Calculated properties

Fe₃MnN₄ (Pmc2₁) was studied in r2SCAN, where its volume equals 11.0 Å³/atom.

AgAu₃InPd₅ (P4/nmm) was studied in r2SCAN, where its bulk modulus equals 156 GPa.

Within r2SCAN, B₃LiTa (P6/mmm) (ISPIN = 1) is found to have a volume of 10.5 Å³/atom.

Within r2SCAN+rVV10, Ba₅Sb₃ (P6₃/mcm) is found to have a bulk modulus of 29 GPa.

Within r2SCAN, the (110) surface of TiRuTe (F-43m) is found to have an adsorption energy of whole H2 in r2SCAN of -0.32 eV.

Within r2SCAN, the (10-10) facet of Hf₄N₃Si (P6₃/mmc) is found to have a surface energy of 1.86 J/m2.

As measured, CoS (P63/mmc) has a formation enthalpy of -80.8 kJ/mol (298 K). CoS (R3m) was studied in r2SCAN, where its formation energy equals -0.37 eV/atom.

When O5Sc2Si (C2/c) is measured, the density is 3.49 g/cm³. X2-O₅Sc₂Si (C2/c) was studied in r2SCAN, where its density equals 3.51 g/cm³, its energy above competing phases equals 15 meV/atom and its cohesive energy equals 6.92 eV/atom.

Bi₂N₂Sc₃ (R-3m) was studied in r2SCAN+D4, where its density equals 7.42 g/cm³, its energy above competing phases equals 89 meV/atom and its states at Fermi level equals 0.20 per eV per atom.

CrO₄₈Ti₂₃ (P1) was studied in r2SCAN+U (remark: the magnetic order is undecided), where its largest atomic moment equals 1.65 μB, its magnetisation equals 0.03 T and its lead of parallel spins over the best other order equals 0.0 meV per magnetic atom.

The (211) facet of Be₄SSe₃ (P-43m) was studied in r2SCAN, where its surface energy equals 0.91 J/m2.

Within r2SCAN, the (011) facet of Al₃C₃Y (Pbca) (remark: perhaps lowered by a distortion) is found to have a surface energy of 2.09 J/m2.

Within r2SCAN, C₆HfMo₃Ti₂ (P6₃/mcm) is found to have a net magnetic moment of 0.00 μB/atom.

Within r2SCAN, Ir₅Mn₃ (Cmmm) is found to have a formation energy of -0.33 eV/atom.

Within r2SCAN+rVV10, EuAg7Cd4InSn3Te12S4 (P1) (remark: the magnetic order is undecided) is found to have a largest atomic moment of 6.76 μB, a magnetisation of 0.08 T and a lead of parallel spins over the best other order of 0.0 meV per magnetic atom.

Within the study of doping limits (r2SCAN+rVV10, against HSE06's band edges), AsKMg (P4/nmm) is found to have a p-type doping limit above the valence-band top of -0.55 eV, a n-type doping limit below the conduction-band bottom of -0.45 eV and a higher doping limit of -0.45 eV.

AlPtY (Pnma) was studied in r2SCAN, where its energy of the cheapest swap of two unlike atoms equals 1.86 eV.

RaS (Cmcm) was studied in HSE06+D3, where its formation energy equals -2.17 eV/atom.

The (100) facet of K₂Li₂O₄Ti (P2₁/c) was studied in r2SCAN, where its surface energy equals 0.31 J/m2.

Within r2SCAN, the (100) facet of NaO₃Re (P2₁/m) is found to have a work function of 1.60 eV.

Within r2SCAN, the (11-20) facet of Al₂Ru₃Ti (P-3m1) (remark: on (11−20), with the saddle 0.34 eV below the gas) is found to have a barrier to splitting gaseous N2 in r2SCAN of 0.00 eV.

A neutral Te vacancy in Ba3Ge4Te (Pnma) was studied in r2SCAN+rVV10, where its change of the net moment by a vacancy equals 0.00 μB.

An interstitial H atom in V-phase AlSc₂Si₂ was studied in r2SCAN, where its binding energy of one added H atom equals -0.30 eV, its volume that one added H atom takes up equals 0.1 Å³ and its change of the cell's net moment with one H atom added equals 0.00 μB.

Within r2SCAN, NiPtSi (Pnma) is found to have a formation energy of -0.62 eV/atom.

The (0001) facet of AlC₂KO₂Zr₄ (P6₃/mmc) was studied in r2SCAN, where its surface energy equals 0.64 J/m2.

CSeTa₂ (P-3m1) was studied in r2SCAN, where its net magnetic moment equals 0.00 μB/atom.

Within r2SCAN+rVV10, Ba₃IrO₆ (P2₁/c) is found to have a largest atomic moment of 1.18 μB, a magnetisation of 0.00 T and a lead of parallel spins over the best other order of -27 meV per magnetic atom.

Ni₂SnZn₃ (Fd-3m) was studied in r2SCAN+rVV10, where its bulk modulus equals 125 GPa.

LaBiInGaO6 (Pc) was studied in HSE06, where its volume equals 12.9 Å³/atom.

As measured, CaO12Pd3Ti4 (Im-3) has a volume of 10.54 Å³/atom (300 K, diffraction). Within HSE06, CaO₁₂Pd₃Ti₄ (Im-3) is found to have a volume of 10.4 Å³/atom.

GaGeLi₃Se₅ (Pna2₁) was studied in r2SCAN, where its density equals 3.91 g/cm³, its energy above competing phases equals 0 meV/atom and its cohesive energy equals 3.37 eV/atom.

O₁₂V₄Zr (R-3) was studied in r2SCAN+U, where its volume equals 16.3 Å³/atom.